Simulation summary

PBEsol predicts that Ga₅InN₆ in R3 (remark: without LO-TO splitting) has a highest-frequency Γ mode without LO–TO splitting of 675 cm^-1.
In experiments on LaAs (Fm-3m), the volume is 29.09 Å³/atom (diffraction). rSCAN predicts that NaCl-type LaAs has a mean atomic volume of 29.8 A^3/atom.
SevenNet-0 (machine-learned potential) predicts that SiCO₄ in P2 has an E_form of -1.83 eV atom⁻¹.
PBEsol gives BaCaTi₂O₆ in Fm3̄m (+3% (110) biaxial strain, out-of-plane dimension fixed) a strain energy E_s of 27.55 meV per atom and an average in-plane stress (tensile positive) of 11.47 GPa.
LDA gives L12 Ni₃Pd a mean atomic volume of 11.1 A^3/atom.
PBEsol predicts that In₂AgCuCl₈ in P4̄ has a m_e* of 0.46 m_0.
PBE gives WC-type NbN in P6̄m2 (+0.5% [0001] uniaxial strain) (remark: without LO-TO splitting) a highest-frequency Γ mode without LO–TO splitting of 515 cm^-1.
In the lab, unstrained ZnSe (zincblende, F-43m) shows a highest zone-centre phonon of 207 cm⁻¹ (Raman scattering). PET-OMAD-S (machine-learned potential) gives ZnSe in P6₃mc (fixed ZnS cell) (remark: without LO-TO splitting) a highest-frequency Γ mode without LO–TO splitting of 290 cm^-1.
PBE predicts that La₂CoAlO₆ in P4/mmm (under biaxial strain of +2% in the (100) plane) (remark: doubtful: the k-mesh, or the interpolation on it, may be too coarse) has a net magnetic moment μ of 0.02 μB per atom.
PET-OMAD-S (machine-learned potential) predicts that WAg in Cmmm (at 7.5 GPa) has a mean atomic volume of 15.5 A^3/atom.
HSE06@PBE gives Zn₆S₅Se in P3m1 (under biaxial strain of +1.5% in the (0001) plane) a computed band gap of 2.72 eV.
PBEsol predicts that CuAl₂O₄ spinel (fixed CuGa₂O₄ cell) has a B_0 of 131 GPa.
PBE+D3(BJ) predicts that NaSb2NbO6 in P4mm has a reciprocal of the direction-averaged inverse hole effective mass of 1.125 m_0.
LDA gives ZnSiN₂ in R3m (under biaxial strain of +2.4% in the (0001) plane) a mean atomic volume of 10.6 A^3/atom.
PBEsol gives VTaO4 in Cmc21 (at 10 GPa) a mean atomic volume of 11.1 A^3/atom.
r2SCAN predicts that Hf₅ZrN₆ in P2/m (under biaxial strain of +2% in the (001) plane) has a mean atomic volume of 11.9 A^3/atom.